Measurements on unstrained HfSiO4 (I41/amd) find a volume of 10.73 Å³/atom (diffraction).
Q: What does revPBE give for HfSiO4 (space group Cmmm) (+1.5% uniaxial strain along [001])?
A: The V/N is 10.6 Å³/atom.

Task: estimate the rev-vdW-DF2 result for W2SeTe3 (space group Pm).
Answer: V/N 24.9 Å³/atom

Task: estimate the DFT (LDA) result for trigonal Co2NiGe6 (space group P-3m1, no. 164) (at 9 gigapascals).
Answer: V/N 13.6 Å³/atom

Q: What does DFT-PBEsol give for trigonal MoPt (space group P-3m1, no. 164)?
A: The V/N is 15.3 Å³/atom.

As measured, NaMgF3 (Pnma) has a volume of 11.29 Å³/atom (300 K, diffraction).
Q: What does DFT-PBE give for cubic perovskite sodium magnesium trifluoride?
A: The V/N is 12.3 Å³/atom.

In experiments on unstrained ZrN (Fm-3m), the volume is 11.99 Å³/atom (diffraction).
Task: estimate the SevenNet-0 (machine-learned potential) result for hexagonal zirconium(III) nitride (space group P6_3/mmc, no. 194) (uniaxial strain ε = -1% along [0001]).
Answer: V/N 12.6 Å³/atom

Q: What does DFT-r2SCAN give for monoclinic HfTi2TaSi8 (space group Pm, no. 6)?
A: The V/N is 14.9 Å³/atom.

Task: estimate the DFT (LDA) result for trigonal Pb2CaI6 (space group P3m1, no. 156) ((0001) plane strained biaxially by +0.75%).
Answer: V/N 39.0 Å³/atom

Q: What does SevenNet-l3i5 (machine-learned potential) give for monoclinic FeCoSn2 (space group P2_1, no. 4)?
A: The V/N is 16.2 Å³/atom.

Task: estimate the DFT-PBEsol result for trigonal lanthanum yttriate (space group P-3m1, no. 164).
Answer: V/N 14.6 Å³/atom

Task: estimate the PBE+D3+SOC result for tetragonal tellurium(II) iodide (space group P4_2/mnm, no. 136) (at 1 gigapascals).
Answer: V/N 43.2 Å³/atom

Task: estimate the SevenNet-0 (machine-learned potential) result for orthorhombic W2TeMoO12 (space group Pmmm, no. 47).
Answer: V/N 14.2 Å³/atom